Simulation summary

La8PtAs3Te4 in R-3m
functional: r2SCAN
a: 8.895 angstrom
c: 22.32 angstrom

CoNi2Zn in R-3m
functional: r2SCAN
a: 2.513 angstrom
c: 24.46 angstrom
calculated density: 9.000 g cm⁻³
mean nearest-neighbour (NN) spacing: 2.473 angstrom
minimum atomic pair distance r_min: 2.459 angstrom

pyrite-type PdN2, Al substituting for Pd, 1/16 substitution
functional: r2SCAN
a: 4.951 angstrom
mean distance between the dopant and its 6 nearest neighbours: 2.082 angstrom
volume change per atom: -4.024 %

monoclinic Ga2S3 in Cc, No. 9
functional: r2SCAN
a: 11.26 angstrom
b: 6.456 angstrom
c: 7.060 angstrom
experimental value: a = 11.127, b = 6.412, c = 7.038 Å (monoclinic alpha'-Ga2S3, 300 K, powder XRD, on the paper's own axes)

GeS2 in Pc, No. 7
functional: PBEsol
a: 6.796 angstrom
b: 22.56 angstrom
c: 6.797 angstrom
lattice angle β of the conventional cell: 107.5 deg

NbPd5Al in P4/mmm, No. 123, Zn substituting for Pd (11-fold site), 1/20 substitution
functional: r2SCAN
a: 3.977 angstrom
c: 6.905 angstrom
mean distance between the dopant and its 11 nearest neighbours: 2.746 angstrom
volume change per atom: 0.232 %

ScCo2NiC in P4/mmm, No. 123
functional: r2SCAN
a: 3.760 angstrom
c: 3.881 angstrom

La2PdCu3Sn4 in C222, No. 21
functional: r2SCAN
a: 6.419 angstrom
b: 6.432 angstrom
c: 10.57 angstrom